compound & symmetry & functional & result & measured \\
\hline
monoclinic Y2PbTe4 & P2/m & Boltzmann equation in r²SCAN & r2SCAN BTE coherent share of κ_lat at 300 K 8.25 %; r2SCAN Boltzmann-transport lattice thermal conductivity anisotropy (highest/lowest direction) at 300 K 1.81; smallest eigenvalue of the κ_L tensor at 300 K (r2SCAN-BTE) 0.81 W/m·K; r2SCAN Boltzmann-equation mean phonon linewidth relative to frequency at 300 K 3.17 %; average lattice thermal conductivity at 300 K (r2SCAN) 1.2 W/m·K & - \\
Mg4Se3S & R3m & Boltzmann equation in r²SCAN+rVV10 & r2SCAN BTE coherent share of κ_lat at 300 K 1.03 %; r2SCAN Boltzmann-transport lattice thermal conductivity anisotropy (highest/lowest direction) at 300 K 1.49; smallest eigenvalue of the κ_L tensor at 300 K (r2SCAN-BTE) 12.16 W/m·K; r2SCAN Boltzmann-equation mean phonon linewidth relative to frequency at 300 K 0.75 %; direction-averaged lattice contribution to the thermal conductivity at 300 K from Boltzmann transport theory at the r2SCAN level 16.16 W/m·K; direction-averaged lattice thermal conductivity κ_L for 20 nm grains at 300 K from dispersion-corrected r2SCAN 4.21 W/m·K & - \\
rhombohedral CuGeAsTe & R3m & Boltzmann equation in r²SCAN+rVV10 & r2SCAN BTE coherent share of κ_lat at 300 K 0.00 %; mean phonon Γ/ω (r2SCAN+vdW, 300 K) 0.8 % & - \\
rhombohedral Be3ZnSe4 & R3m & Boltzmann equation in r²SCAN & r2SCAN BTE coherent share of κ_lat at 300 K 1.00 %; r2SCAN Boltzmann-transport lattice thermal conductivity anisotropy (highest/lowest direction) at 300 K 1.76; smallest eigenvalue of the κ_L tensor at 300 K (r2SCAN-BTE) 18.05 W/m·K; r2SCAN Boltzmann-equation mean phonon linewidth relative to frequency at 300 K 0.50 %; average lattice thermal conductivity at 300 K (r2SCAN) 27.2 W/m·K & - \\
rhombohedral ScAsO3 & R3m & Boltzmann equation in r²SCAN & r2SCAN BTE coherent share of κ_lat at 300 K 1.08 %; r2SCAN Boltzmann-transport lattice thermal conductivity anisotropy (highest/lowest direction) at 300 K 1.39; smallest eigenvalue of the κ_L tensor at 300 K (r2SCAN-BTE) 9.72 W/m·K; r2SCAN Boltzmann-equation mean phonon linewidth relative to frequency at 300 K 1.95 %; average lattice thermal conductivity at 300 K (r2SCAN) 12.25 W/m·K & - \\
Rb2SiS3 & C2/m & Boltzmann equation in r²SCAN & r2SCAN BTE coherent share of κ_lat at 300 K 22.69 %; r2SCAN Boltzmann-transport lattice thermal conductivity anisotropy (highest/lowest direction) at 300 K 1.40; smallest eigenvalue of the κ_L tensor at 300 K (r2SCAN-BTE) 0.53 W/m·K; r2SCAN Boltzmann-equation mean phonon linewidth relative to frequency at 300 K 6.25 %; direction-averaged lattice contribution to the thermal conductivity at 300 K from Boltzmann transport theory at the r2SCAN level 0.63 W/m·K & - \\
tetragonal MoAl2O6 & P42/mnm & Boltzmann equation in r²SCAN & r2SCAN BTE coherent share of κ_lat at 300 K 6.87 %; r2SCAN Boltzmann-transport lattice thermal conductivity anisotropy (highest/lowest direction) at 300 K 1.23; smallest principal value of the lattice thermal conductivity tensor at 300 K calculated with the r²SCAN functional 9.72 W/m·K; r2SCAN Boltzmann-equation mean phonon linewidth relative to frequency at 300 K 2.13 %; direction-averaged lattice contribution to the thermal conductivity at 300 K from Boltzmann transport theory at the r2SCAN level 11.22 W/m·K & - \\
chalcopyrite SnZnP2 & I-42d & Boltzmann equation in r²SCAN & r2SCAN BTE coherent share of κ_lat at 300 K 0.00 %; κ_L,max/κ_L,min (r2SCAN, 300 K) 1.02; smallest principal value of the lattice thermal conductivity tensor at 300 K calculated with the r²SCAN functional 37.97 W/m·K; mean relative phonon linewidth at 300 K (r2SCAN) 0.4 %; direction-averaged lattice contribution to the thermal conductivity at 300 K from Boltzmann transport theory at the r2SCAN level 38.28 W/m·K & thermal conductivity 4.2 W/(m K) (polycrystal, 300 K, flash thermal diffusivity) \\
27R-SiC & - & Boltzmann equation in r²SCAN & r2SCAN BTE coherent share of κ_lat at 300 K 0.38 %; κ_L,max/κ_L,min (r2SCAN, 300 K) 1.32; smallest principal value of the lattice thermal conductivity tensor at 300 K calculated with the r²SCAN functional 302.85 W/m·K; mean relative phonon linewidth at 300 K (r2SCAN) 0.1 %; direction-averaged lattice contribution to the thermal conductivity at 300 K from Boltzmann transport theory at the r2SCAN level 366.86 W/m·K & SiC (hexagonal (listed as wurtzite), P63mc): thermal conductivity 4.9 W/(cm K) \\
monoclinic Lu2O3 & - & Boltzmann equation in r²SCAN & r2SCAN BTE coherent share of κ_lat at 300 K 9.06 %; r2SCAN Boltzmann-transport lattice thermal conductivity anisotropy (highest/lowest direction) at 300 K 1.42; smallest eigenvalue of the κ_L tensor at 300 K (r2SCAN-BTE) 4.31 W/m·K; r2SCAN Boltzmann-equation mean phonon linewidth relative to frequency at 300 K 2.96 %; average lattice thermal conductivity at 300 K (r2SCAN) 4.99 W/m·K & Lu2O3 (cubic, Ia-3): thermal conductivity 12.5 W/(m K) \\
triclinic ordered CuIn0.5Al0.5Se1.5S0.5 & P1 & Boltzmann equation in r²SCAN & r2SCAN BTE coherent share of κ_lat at 300 K 1.79 %; r2SCAN Boltzmann-transport lattice thermal conductivity anisotropy (highest/lowest direction) at 300 K 1.10; smallest eigenvalue of the κ_L tensor at 300 K (r2SCAN-BTE) 4.73 W/m·K; r2SCAN Boltzmann-equation mean phonon linewidth relative to frequency at 300 K 2.80 %; direction-averaged lattice contribution to the thermal conductivity at 300 K from Boltzmann transport theory at the r2SCAN level 4.96 W/m·K & - \\
Y2HfO5 & Cmcm & Boltzmann equation in r²SCAN & r2SCAN BTE coherent share of κ_lat at 300 K 3.36 %; r2SCAN Boltzmann-transport lattice thermal conductivity anisotropy (highest/lowest direction) at 300 K 1.60; smallest eigenvalue of the κ_L tensor at 300 K (r2SCAN-BTE) 7.32 W/m·K; r2SCAN Boltzmann-equation mean phonon linewidth relative to frequency at 300 K 1.70 %; direction-averaged lattice contribution to the thermal conductivity at 300 K from Boltzmann transport theory at the r2SCAN level 10.11 W/m·K; r²SCAN κ_l,avg at T = 300 K and grain size d = 20 nm 3.77 W/m·K & - \\
triclinic Ti3MgLa2Sr2O12 & P1 & Boltzmann equation in r²SCAN & r2SCAN BTE coherent share of κ_lat at 300 K 42.14 %; r2SCAN Boltzmann-transport lattice thermal conductivity anisotropy (highest/lowest direction) at 300 K 1.20; smallest eigenvalue of the κ_L tensor at 300 K (r2SCAN-BTE) 2.16 W/m·K; r2SCAN Boltzmann-equation mean phonon linewidth relative to frequency at 300 K 4.50 %; average lattice thermal conductivity at 300 K (r2SCAN) 2.38 W/m·K & - \\
tetragonal In2GeSe & I-42d & Boltzmann equation in r²SCAN & r2SCAN BTE coherent share of κ_lat at 300 K 1.88 %; r2SCAN Boltzmann-transport lattice thermal conductivity anisotropy (highest/lowest direction) at 300 K 1.03; smallest eigenvalue of the κ_L tensor at 300 K (r2SCAN-BTE) 5.99 W/m·K; r2SCAN Boltzmann-equation mean phonon linewidth relative to frequency at 300 K 1.45 %; average lattice thermal conductivity at 300 K (r2SCAN) 6.11 W/m·K & - \\
tetragonal CdBaPF & P4/nmm & Boltzmann equation in r²SCAN & r2SCAN BTE coherent share of κ_lat at 300 K 3.21 %; r2SCAN Boltzmann-transport lattice thermal conductivity anisotropy (highest/lowest direction) at 300 K 1.83; smallest eigenvalue of the κ_L tensor at 300 K (r2SCAN-BTE) 2.77 W/m·K; r2SCAN Boltzmann-equation mean phonon linewidth relative to frequency at 300 K 2.13 %; average lattice thermal conductivity at 300 K (r2SCAN) 4.3 W/m·K & - \\
GaGeO3 & P-31m & Boltzmann equation in r²SCAN & r2SCAN BTE coherent share of κ_lat at 300 K 1.00 %; r2SCAN Boltzmann-transport lattice thermal conductivity anisotropy (highest/lowest direction) at 300 K 2.01; smallest eigenvalue of the κ_L tensor at 300 K (r2SCAN-BTE) 21.65 W/m·K; mean relative phonon linewidth at 300 K (r2SCAN) 0.9 %; average lattice thermal conductivity at 300 K (r2SCAN) 36.2 W/m·K & - \\
Ca2MnAs2 & Ibam & Boltzmann equation in r²SCAN+rVV10 & r2SCAN BTE coherent share of κ_lat at 300 K 4.77 %; r2SCAN Boltzmann-equation mean phonon linewidth relative to frequency at 300 K 1.47 % & - \\
trigonal Nb4Ba5O15 & P-3m1 & Boltzmann equation in r²SCAN & r2SCAN BTE coherent share of κ_lat at 300 K 19.15 %; r2SCAN Boltzmann-transport lattice thermal conductivity anisotropy (highest/lowest direction) at 300 K 1.43; smallest eigenvalue of the κ_L tensor at 300 K (r2SCAN-BTE) 2.03 W/m·K; r2SCAN Boltzmann-equation mean phonon linewidth relative to frequency at 300 K 2.75 %; average lattice thermal conductivity at 300 K (r2SCAN) 2.62 W/m·K & - \\
trigonal PdSrTeO6 & P312 & Boltzmann equation in r²SCAN+rVV10 & r2SCAN BTE coherent share of κ_lat at 300 K 1.42 %; r2SCAN Boltzmann-transport lattice thermal conductivity anisotropy (highest/lowest direction) at 300 K 2.45; smallest eigenvalue of the κ_L tensor at 300 K (r2SCAN-BTE) 5.03 W/m·K; r2SCAN Boltzmann-equation mean phonon linewidth relative to frequency at 300 K 0.77 %; direction-averaged lattice contribution to the thermal conductivity at 300 K from Boltzmann transport theory at the r2SCAN level 9.88 W/m·K & - \\
Al4SiC4 & P63mc & Boltzmann equation in r²SCAN & r2SCAN BTE coherent share of κ_lat at 300 K 1.18 %; r2SCAN Boltzmann-transport lattice thermal conductivity anisotropy (highest/lowest direction) at 300 K 1.60; smallest eigenvalue of the κ_L tensor at 300 K (r2SCAN-BTE) 20.25 W/m·K; r2SCAN Boltzmann-equation mean phonon linewidth relative to frequency at 300 K 0.89 %; average lattice thermal conductivity at 300 K (r2SCAN) 28.3 W/m·K & - \\
triclinic Nb2Sr2O7 & P-1 & Boltzmann equation in r²SCAN & r2SCAN BTE coherent share of κ_lat at 300 K 36.31 %; mean relative phonon linewidth at 300 K (r2SCAN) 3.4 % & - \\
cubic BAs & F-43m & Boltzmann equation in r²SCAN & r2SCAN BTE coherent share of κ_lat at 300 K 0.04 %; r2SCAN Boltzmann-transport lattice thermal conductivity anisotropy (highest/lowest direction) at 300 K 1.00; smallest eigenvalue of the κ_L tensor at 300 K (r2SCAN-BTE) 1408.43 W/m·K; mean relative phonon linewidth at 300 K (r2SCAN) 0.0 %; average lattice thermal conductivity at 300 K (r2SCAN) 1408.43 W/m·K & thermal conductivity 1180 W/(m K) (zincblende, single crystal, 298 K, isotopically pure 11B, highest of many spots, time-domain thermoreflectance) \\
CsNdHgSe3 & Cmcm & Boltzmann equation in r²SCAN & r2SCAN BTE coherent share of κ_lat at 300 K 12.18 %; κ_L,max/κ_L,min (r2SCAN, 300 K) 3.4; smallest principal value of the lattice thermal conductivity tensor at 300 K calculated with the r²SCAN functional 0.31 W/m·K; mean relative phonon linewidth at 300 K (r2SCAN) 4.0 %; direction-averaged lattice contribution to the thermal conductivity at 300 K from Boltzmann transport theory at the r2SCAN level 0.71 W/m·K & - \\
trigonal Ge3TeSe2 & P3m1 & Boltzmann equation in r²SCAN+rVV10 & r2SCAN BTE coherent share of κ_lat at 300 K 10.20 %; r2SCAN Boltzmann-transport lattice thermal conductivity anisotropy (highest/lowest direction) at 300 K 2.07; lattice thermal conductivity along the least conductive direction at 300 K (dispersion-corrected r2SCAN) 1.231 W/m·K; mean phonon Γ/ω (r2SCAN+vdW, 300 K) 3.0 %; direction-averaged lattice contribution to the thermal conductivity at 300 K from Boltzmann transport theory at the r2SCAN level 2.11 W/m·K & - \\